First-principles data

[r2SCAN+D4] huntite-type YAl3B4O12: volume per atom = 8.9 Å³/atom [experiment: volume = 9.02 Å³/atom (diffraction)]
[HSEsol] orthorhombic CuGeO3: electronic dielectric constant = 3.38 [experiment: electronic permittivity = 3 (along y, axis labelled y in source)]
[r2SCAN+U] spinel Co3O4: unit-cell parameter a = 8.084 Å [experiment: a = 8.09 Å (H1_1 (spinel type), diffraction)]
[r2SCANh] tetragonal CdSiP2 (I-42d, tetragonal): volume per atom = 21.1 Å³/atom
[rev-vdW-DF2] rock-salt RbCl (Fm-3m): unit-cell parameter a = 6.570 Å [experiment: a = 6.54 Å]
[B3LYP] CoNb2O6 (Pbcn): spin contribution to the Co magnetic moment = 2.61 μB
[PET-OMATPES (a learned potential that was trained on r2SCAN), at its own relaxed structure and not DFT's] cubic InMnNi2 (Fm-3m, cubic): enthalpy of formation = -0.24 eV/atom [experiment: formation enthalpy = -98 kJ/mol (give or take 0.021, by direct reaction calorimetry)]
[revPBE+D3] trigonal Zn2EuP2 (P-3m1, trigonal): total magnetic moment per atom = 1.40 Bohr magnetons per atom [experiment: saturation moment per atom = 1.36 μB (trigonal CaAl2Si2-type, single crystal, 2 K, SQUID magnetisation isotherm)]
[B3LYP] trigonal Bi2Ba3TeO9 (P-3c1, trigonal): volume per atom = 17.1 Å³/atom [experiment: volume = 16.41 Å³/atom (diffraction)]
[r2SCAN+rVV10] hexagonal Mn5Si3: unit-cell parameter a = 6.942 Å, unit-cell edge length c = 4.806 Å [experiment: a = 6.91, c = 4.814 Å (Mn5Si3 type)]
[HSE06] YAG (Al5Y3O12) (Ia-3d, cubic): polycrystalline shear modulus G = 113 GPa, E_iso = 282 GPa, effective isotropic Poisson ratio = 0.247, elastic constant C11 = 333 GPa, elastic constant C12 = 112 GPa, elastic constant C13 = 112 GPa [experiment: shear modulus = 112 GPa (garnet, single crystal, average from measured elastic constants, Brillouin scattering), Young's modulus = 280 GPa (garnet, cubic), Poisson's ratio = 0.25 (garnet, single crystal, average from measured elastic constants, Brillouin scattering), C11 = 333 GPa (cubic), C12 = 111.2 GPa (garnet, single crystal, 300 K)]
[SCAN] cubic TaTl3S4 (I-43m, cubic): unit-cell parameter a = 7.709 Å [experiment: a = 7.67 Å (diffraction)]
[LDA] BiCu3O2(SeO3)2Cl (Pmmn): spin contribution to the Cu magnetic moment = 0.51 μB
[revPBE+D3] gamma-Ge3N4: polycrystalline shear modulus G = 166 GPa, E_iso = 401 GPa, effective isotropic Poisson ratio = 0.206, elastic constant C11 = 370 GPa, elastic constant C12 = 156 GPa, elastic constant C13 = 156 GPa [experiment: shear modulus = 141 GPa (γ, spinel, nanoindentation)]
[G0W0 from HSE06] orthorhombic Tl3PS4 (Pnma, orthorhombic), structure relaxed with r2SCAN+rVV10: calculated smallest valence-to-conduction band separation at the same k-point = 3.24 eV [experiment: band gap = 2.0 eV (from S K emission and absorption edges, error 0.2 eV, X-ray emission and absorption)]
[RPBE] orthorhombic Ru3Ba4O10 (Cmce, orthorhombic): unit-cell parameter a = 5.879 Å, lattice constant b = 13.421 Å, unit-cell edge length c = 13.446 Å [experiment: a = 5.776, b = 13.271, c = 13.083 Å (single crystal, 295 K, single-crystal X-ray diffraction, on the paper's own axes)]
[DD-RSH-CAM with spin-orbit coupling] tetragonal Ga5Ba4LiSe12 (P-421c, tetragonal), structure relaxed with r2SCAN+rVV10: calculated electronic band gap = 3.39 eV
[PBEsol] ZrSiS (P4/nmm) (remark: the same as without the splitting, since it is a metal in PBEsol): highest Γ phonon frequency (with NAC) = 363 cm^-1
[r2SCANh] cubic BAs: K0 = 145 GPa [experiment: bulk modulus = 148 GPa (zinc blende)]
[r2SCANh] gahnite (Al2ZnO4), structure relaxed at the r²SCAN level: calculated electronic band gap = 5.73 eV
[BEEF-vdW] tetragonal NiLaO2 (P4/mmm, tetragonal): volume per atom = 13.6 Å³/atom
[PBE0] gamma-CuI: unit-cell parameter a = 6.090 Å [experiment: a = 6.04 Å (cF8)]
[revPBE+D3] green phase CuTm2BaO5 (remark: of the electrons alone, at long wavelengths): index of refraction = 2.51, birefringence = 0.513
[HSE06] orthorhombic PbFeO4B (Pnma, orthorhombic): elastic constant C33 = 106 GPa, elastic constant C44 = 66.3 GPa, elastic constant C66 = 49.5 GPa